tetragonal SrAuIn2Ge (space group I4mm)
functional: PBEsol with spin–orbit coupling
ρ (I ∥ a) at room temperature: 15 μΩ cm
ρ (I ∥ c) at room temperature: 47 μΩ cm

orthorhombic ZrIrSi (space group Pnma)
functional: PBEsol with spin–orbit coupling
ρ (I ∥ a) at room temperature: 120 μΩ cm
b-axis resistivity at room temperature: 94 μΩ cm
ρ (I ∥ c) at room temperature: 70 μΩ cm

WMn2B4 (space group Immm)
functional: DFT-PBEsol
ρ (I ∥ a) at room temperature: 11 μΩ cm
b-axis resistivity at room temperature: 10 μΩ cm
ρ (I ∥ c) at room temperature: 18 μΩ cm

AlB2-type TaB2 (space group P6/mmm)
functional: PBEsol with spin–orbit coupling
ρ (I ∥ a) at room temperature: 11 μΩ cm
ρ (I ∥ c) at room temperature: 10 μΩ cm
measured: resistivity 14 μΩ cm (295 K, handbook value), resistivity 14 μΩ cm

hexagonal LuFe4B (space group P6/mmm)
functional: DFT-PBEsol
ρ (I ∥ a) at room temperature: 35 μΩ cm
ρ (I ∥ c) at room temperature: 28 μΩ cm

Ti2Ag (space group I4/mmm)
functional: DFT-r2SCAN
ρ (I ∥ a) at room temperature: 26 μΩ cm
ρ (I ∥ c) at room temperature: 18 μΩ cm

trigonal La2YO3 (space group P-3m1)
functional: DFT-r2SCAN
ρ (I ∥ a) at room temperature: 50 μΩ cm
ρ (I ∥ c) at room temperature: 49 μΩ cm

orthorhombic Mn3Pt5 (space group Cmmm)
functional: DFT-PBEsol
ρ (I ∥ a) at room temperature: 12 μΩ cm
b-axis resistivity at room temperature: 9.1 μΩ cm
ρ (I ∥ c) at room temperature: 12 μΩ cm

hexagonal NbS (space group P-6m2)
functional: DFT-r2SCAN
ρ (I ∥ a) at room temperature: 24 μΩ cm
ρ (I ∥ c) at room temperature: 13 μΩ cm

D022 NbPd3 (space group I4/mmm)
functional: DFT-r2SCAN
ρ (I ∥ a) at room temperature: 11 μΩ cm
ρ (I ∥ c) at room temperature: 20 μΩ cm

rhombohedral GeSbTe3 (space group R3m)
functional: PBEsol with spin–orbit coupling
ρ (I ∥ a) at room temperature: 30 μΩ cm
ρ (I ∥ c) at room temperature: 39 μΩ cm

CaNi2Si (space group P63/mmc)
functional: DFT-r2SCAN
ρ (I ∥ a) at room temperature: 8.5 μΩ cm
ρ (I ∥ c) at room temperature: 50 μΩ cm

tetragonal LaMgZn2In (space group I-4m2)
functional: DFT-r2SCAN
ρ (I ∥ a) at room temperature: 22 μΩ cm
ρ (I ∥ c) at room temperature: 22 μΩ cm

CrB-type NbB (space group Cmcm)
functional: DFT-r2SCAN
ρ (I ∥ a) at room temperature: 13 μΩ cm
b-axis resistivity at room temperature: 8.9 μΩ cm
ρ (I ∥ c) at room temperature: 8.4 μΩ cm
measured: resistivity 65 μΩ cm (approximate), resistivity 64.5 μΩ cm (293 K, compiled value from a 1956 measurement)

rhombohedral Li8Pb3 (space group R-3m)
functional: PBEsol with spin–orbit coupling
ρ (I ∥ a) at room temperature: 21 μΩ cm
ρ (I ∥ c) at room temperature: 53 μΩ cm

NiAs-type NiPo
functional: DFT-r2SCAN
ρ (I ∥ a) at room temperature: 15 μΩ cm
ρ (I ∥ c) at room temperature: 13 μΩ cm

tetragonal Mg2RhAu (space group P4/mmm)
functional: DFT-r2SCAN
ρ (I ∥ a) at room temperature: 6.5 μΩ cm
ρ (I ∥ c) at room temperature: 5.2 μΩ cm

rhombohedral Bi2InSe4 (space group R-3m)
functional: PBEsol with spin–orbit coupling
ρ (I ∥ a) at room temperature: 280 μΩ cm
ρ (I ∥ c) at room temperature: 250 μΩ cm

trigonal Nb2CTeS (space group P3m1)
functional: DFT-r2SCAN
ρ (I ∥ a) at room temperature: 96 μΩ cm
ρ (I ∥ c) at room temperature: 1700 μΩ cm

tetragonal HfGeS (space group P4/nmm)
functional: PBEsol with spin–orbit coupling
ρ (I ∥ a) at room temperature: 16 μΩ cm
ρ (I ∥ c) at room temperature: 120 μΩ cm

orthorhombic LaSn (space group Cmcm)
functional: DFT-r2SCAN
ρ (I ∥ a) at room temperature: 180 μΩ cm
b-axis resistivity at room temperature: 80 μΩ cm
ρ (I ∥ c) at room temperature: 32 μΩ cm

Ta2Si (space group I4/mcm)
functional: DFT-r2SCAN
ρ (I ∥ a) at room temperature: 43 μΩ cm
ρ (I ∥ c) at room temperature: 27 μΩ cm
measured: resistivity 124 μΩ cm (C16)

tetragonal CoGaGe (space group P4/nmm)
functional: DFT-PBEsol
ρ (I ∥ a) at room temperature: 20 μΩ cm
ρ (I ∥ c) at room temperature: 32 μΩ cm

YSn2 (space group Cmcm)
functional: DFT-r2SCAN
ρ (I ∥ a) at room temperature: 22 μΩ cm
b-axis resistivity at room temperature: 31 μΩ cm
ρ (I ∥ c) at room temperature: 15 μΩ cm